Simulation summary

We ran GFN1-xTB (tight binding) on Ge7Si4Sn in P3m1 (remark: without LO-TO splitting) and found that its highest zone-center phonon is 366 cm-1. We ran DFT (PBEsol) on MgN2Sn in P3m1 (at 16 GPa) (remark: without LO-TO splitting) and found that its highest zone-center phonon is 713 cm-1. When Na3BiSe3 in P213 is calculated with PET-OMAD-S (machine-learned potential) (remark: without LO-TO splitting), the highest zone-center phonon is 186 cm-1. We ran PET-OMat-S (machine-learned potential) on NiPd5Te6 in P-3m1 (remark: without LO-TO splitting) and found that its highest zone-center phonon is 192 cm-1. We ran DFT (PBEsol) on Co3Mn in Pm-3m (on the lattice of MnZn3) (remark: without LO-TO splitting) and found that its highest zone-center phonon is 225 cm-1. We ran r2SCAN+D3(BJ)-ATM on carobbiite (FK) (remark: without LO-TO splitting) and found that its highest zone-center phonon is 201 cm-1. When it is measured, the highest zone-centre phonon is 185.8 cm⁻¹. When NiRh2 in P-3m1 is calculated with MACE-MPA-0 (machine-learned potential) (remark: without LO-TO splitting), the highest zone-center phonon is 248 cm-1. When rock-salt HfC in Fm-3m is calculated with DFT (PBE) (remark: without LO-TO splitting), the highest zone-center phonon is 433 cm-1. When β-Li3Sb is calculated with DFT (PBEsol) (remark: without LO-TO splitting), the highest zone-center phonon is 344 cm-1. When K6Te4Zn in P63mc is calculated with PET-OMat-S (machine-learned potential) (remark: without LO-TO splitting), the highest zone-center phonon is 148 cm-1. When CdSrHg2 in Fm-3m is calculated with DFT (PBEsol) (remark: without LO-TO splitting), the highest zone-center phonon is 126 cm-1. When AgLiO in P4/mmm is calculated with DFT (PBE) (remark: without LO-TO splitting), the highest zone-center phonon is 540 cm-1. When FePdCo2 in P4/mmm is calculated with PET-OMat-S (machine-learned potential) (remark: without LO-TO splitting), the highest zone-center phonon is 246 cm-1. When ordered Ge0.5Si0.5O2 in Cmmm is calculated with LDA+U (remark: without LO-TO splitting), the highest zone-center phonon is 894 cm-1. When ordered Sn0.5Ge0.5Se0.5Te0.5 in R3m (+3% uniaxial strain along [0001]) is calculated with r2SCAN meta-GGA (remark: without LO-TO splitting), the highest zone-center phonon is 183 cm-1. We ran MACE-MPA-0 (machine-learned potential) on Bi3N3O4Ta2 in I-4m2 (remark: without LO-TO splitting) and found that its highest zone-center phonon is 539 cm-1. When CdKSb in P4/nmm (-2% biaxial strain in the (001) plane) is calculated with PET-MAD-S 1.6 (machine-learned potential) (remark: without LO-TO splitting), the highest zone-center phonon is 147 cm-1. We ran DFT (PBEsol) on rutile SnO2 in P42/mnm (remark: without LO-TO splitting) and found that its highest zone-center phonon is 733 cm-1. Experiment gives it a highest zone-centre phonon of 776 cm⁻¹ (rutile, single crystal, B2g, Raman). We ran DFT-LDA on HfO2 in P42/nmc (-3.6% biaxial strain in the (100) plane) (remark: without LO-TO splitting) and found that its highest zone-center phonon is 746 cm-1. In experiments on unstrained HfO2 (P21/c), the highest zone-centre phonon is 773 cm⁻¹ (Raman scattering). When BaGa2H2 in P-3m1 is calculated with PET-MAD-S 1.6 (machine-learned potential) (remark: without LO-TO splitting), the highest zone-center phonon is 1471 cm-1. We ran SevenNet-l3i5 (machine-learned potential) on Pd2TeSe in P-6m2 (remark: without LO-TO splitting) and found that its highest zone-center phonon is 248 cm-1. When β-F2Pb (+1.5% biaxial strain in the (111) plane) is calculated with DFT (PBEsol) (remark: without LO-TO splitting), the highest zone-center phonon is 248 cm-1. As measured, unstrained F2Pb (Fm-3m) has a highest zone-centre phonon of 257 cm⁻¹ (300 K, Raman scattering). We ran MACE-MPA-0+D3(BJ) (machine-learned potential) on MgZnSe2 in P63mc (remark: without LO-TO splitting) and found that its highest zone-center phonon is 328 cm-1. We ran PET-OMat-S (machine-learned potential) on Sc2CoFeO6 in R3 (remark: without LO-TO splitting) and found that its highest zone-center phonon is 623 cm-1. When rock-salt ScS in Fm-3m is calculated with DFT (PBEsol) (remark: without LO-TO splitting), the highest zone-center phonon is 325 cm-1. When ordered Rb0.5Li0.5NbSe3 in R32 is calculated with PET-MAD-S 1.6 (machine-learned potential) (remark: without LO-TO splitting), the highest zone-center phonon is 268 cm-1. When O5Ta2 in Cmmm (+2.25% biaxial strain in the (001) plane) is calculated with DFT (PBE) (remark: without LO-TO splitting), the highest zone-center phonon is 742 cm-1. When TiVSi2 in Pmmm is calculated with DFT (PBE) (remark: without LO-TO splitting), the highest zone-center phonon is 427 cm-1. We ran SevenNet-l3i5 (machine-learned potential) on Al6C10Hf3Nb3 in P-3m1 (remark: without LO-TO splitting) and found that its highest zone-center phonon is 840 cm-1. When a sheet of FeSe (-2% uniaxial strain along a shortest lattice vector) is calculated with MACE-MPA-0 (machine-learned potential) (remark: without LO-TO splitting), the highest zone-center phonon is 281 cm-1. We ran DFT (PBEsol) on Cu2Li in P-3m1 (remark: without LO-TO splitting) and found that its highest zone-center phonon is 404 cm-1. We ran DFT (PBEsol) on a freestanding sheet of SSeSn (remark: without LO-TO splitting) and found that its highest zone-center phonon is 340 cm-1.